Computed values

* Pb₃S₂Se₄Sn₃ (P-3m1, trigonal), (10-10) surface plane, film thickness 10.9 Å: HSE theoretical smallest direct gap 0.869 eV
* SSe₃Zr₂ (Pmn2₁, orthorhombic), free-standing 2D crystal, 4-layer: rVV10 theoretical smallest direct gap 0.358 eV
* BaV2F12 (P1): r2SCAN+D3(BJ) theoretical smallest direct gap 3.497 eV
* rutile (titanium dioxide), (110) surface plane, film thickness 6.5 Å: HSE theoretical smallest direct gap 3.943 eV; vs lab value: bulk TiO2 (rutile, P42/mnm): smallest direct gap = 3.2 eV
* NaCuBrI (P3m1), (11-20) surface, 4.3 Å film: r²SCAN theoretical smallest direct gap 2.765 eV
* CFSr (C2/m, monoclinic), (010) surface plane, film thickness 6.1 Å: HSE theoretical smallest direct gap 4.389 eV
* GeOSe₂Sr (P2₁2₁2₁, orthorhombic): HSE theoretical smallest direct gap 3.498 eV; vs lab value: band gap = 3.16 eV (orthorhombic)
* silver metaborate (C2/c, monoclinic): HSE theoretical smallest direct gap 3.265 eV
* Cd₃CsLiO₄ (Cm, monoclinic), (010) surface plane, film thickness 7.5 Å: DFT-LDA theoretical smallest direct gap 1.179 eV
* Br₂PtSe₂ (C2/m, monoclinic): GW (G₀W₀@r2SCAN) theoretical smallest direct gap 1.812 eV
* InAl2P2As (Cm), (010) surface, 4.0 Å film: r²SCAN theoretical smallest direct gap 2.520 eV
* INbO₂ (Pnma, orthorhombic), free-standing 2D crystal, 1 layer thick: rev-vdW-DF2 theoretical smallest direct gap 0.959 eV
* BiLaO₂Se (P2₁/m, monoclinic): HSE theoretical smallest direct gap 3.399 eV
* NaCaClBr2 (Cmcm): r²SCAN theoretical smallest direct gap 5.023 eV
* CaZnSn (F-43m), (110) surface, 7.0 Å film: HSE theoretical smallest direct gap 0.421 eV
* BrF₂K₃ (Immm, orthorhombic), (100) surface plane, film thickness 6.4 Å: HSE theoretical smallest direct gap 4.196 eV
* CdSb₂Sr₂ (Cmc2₁, orthorhombic), (010) surface plane, film thickness 8.8 Å: HSE12 theoretical smallest direct gap 1.309 eV
* scandium tantalate (P2₁, monoclinic), (001) surface plane, film thickness 5.1 Å: GGA-PBEsol theoretical smallest direct gap 3.357 eV
* CdHRb₂Sb (P2₁/m, monoclinic), (010) surface plane, film thickness 9.4 Å: HISS+SOC theoretical smallest direct gap 1.774 eV
* Ba₄SSe₃ (R-3m, rhombohedral), (11-20) surface plane, film thickness 9.2 Å: r2SCAN+D4 theoretical smallest direct gap 2.428 eV
* InGaS2 (P21/m), (010) surface, 11.0 Å film: HISS theoretical smallest direct gap 2.374 eV
* S₁₀Ti₂Zr₃ (C2/m, monoclinic), free-standing 2D crystal, 2-layer: HISS theoretical smallest direct gap 1.797 eV, hole mass (harmonic mean over directions) 0.281 m_e
* Al₃As₄Ga₂P (R3m, rhombohedral), (11-20) surface plane, film thickness 4.0 Å: HSE theoretical smallest direct gap 2.744 eV
* AsCdInS (R3m, rhombohedral), (11-20) surface plane, film thickness 8.5 Å: HISS theoretical smallest direct gap 2.336 eV
* scandium(III) selenide (P2₁/m, monoclinic), (010) surface plane, film thickness 13.3 Å: HISS theoretical smallest direct gap 2.473 eV; vs lab value: bulk Sc2Se3 (Fddd): band gap = 2.13 eV
* strontium carbonate (P2₁/m, monoclinic), (010) surface plane, film thickness 10.1 Å: HSE theoretical smallest direct gap 5.661 eV
* BiScSe₃ (P2₁/m, monoclinic), (010) surface plane, film thickness 7.9 Å: HSE theoretical smallest direct gap 2.140 eV
* MgCd4S3Se2 (R3m): HISS theoretical smallest direct gap 2.136 eV
* F₆LuRb₃ (C2/m, monoclinic): HISS theoretical smallest direct gap 8.931 eV
* Cd₂I₇Tl₃ (Pbam, orthorhombic): DFT-LDA theoretical smallest direct gap 1.659 eV
* MgO₆Si₂Zn (C2/c, monoclinic): r²SCAN theoretical smallest direct gap 4.904 eV
* thorium nitride fluoride (R-3m, rhombohedral), (10-10) surface plane, film thickness 3.4 Å: r2SCAN+SOC theoretical smallest direct gap 1.538 eV; vs lab value: bulk ThNF (R-3m): band gap = 3.0 eV (approximate experimental value)